Calculated properties

Formula; Space group; System; Theory; Remark; Calculated band gap [eV]; lab value
orthorhombic AlOCl (aluminum oxychloride); Pmmn, No. 59; under uniaxial strain of +2% in the [100] direction, other dimensions fixed; HSE06@PBE; -; 7.07; -
orthorhombic TaCuS3; Pnma, No. 62; biaxially strained by +1.5% in the (001) plane; GGA-PBEsol; -; 0.42; unstrained TaCuS3 (Pnma): band gap 1.24 eV (photoluminescence)
CdZnSe2; P-4m2; -; r2SCAN+rVV10; -; 1.24; CdZnSe2 (alloy, F-43m): band gap 2.1 eV (experimental value quoted from Adachi's 2009 compilation)
SnSiO4; P21; on the lattice of GeSiO4; GGA-PBE; -; 2.08; -
monoclinic RuOsAs4; P2/m, No. 10; +1.5% uniaxial strain parallel to [001]; GGA-PBEsol; -; 0.41; -
monoclinic PdPtTi2Si4; Pm, No. 6; +1% uniaxial strain parallel to [010]; rev-vdW-DF2; -; 0.00; -
AuO2; Cmcm; +1.6% uniaxial strain along [100], other dimensions held; PBE+D4; -; 0.00; -
rhombohedral ScAlO3 (scandium aluminate); R3c, No. 161; -; r²SCAN; -; 5.35; -
trigonal ScGe2SbTe5; P3m1, No. 156; -; r²SCAN; -; 0.35; -
trigonal Ga3PAs2; P3m1, No. 156; ordered, space group P3m1, 17% unlike pairs; r2SCAN+D3(BJ); -; 1.05; -
rhombohedral MnCO3 (manganese carbonate); R-3c, No. 167; constrained to the ZnCO3 lattice; GGA-PBE; -; 1.35; -
BiSbSe3; -; nanosheet, isotropic in-plane strain of +1.2%; PBE0@PBE; -; 1.51; -
YLuO3; P3m1; -3% biaxial strain in the (0001) plane, other dimensions held; PBE0@PBE; -; 7.05; -
B1 scandium nitride; -; -; PBE0; doubtful: the step to a band edge, which was taken from another method's bands, may not hold here; 1.58; band gap 0.9 eV
cubic In2Ca; Fd-3m, No. 227; -; LDA; -; 0.00; -
monoclinic InYN2; C2/m, No. 12; -; r²SCAN; -; 0.83; -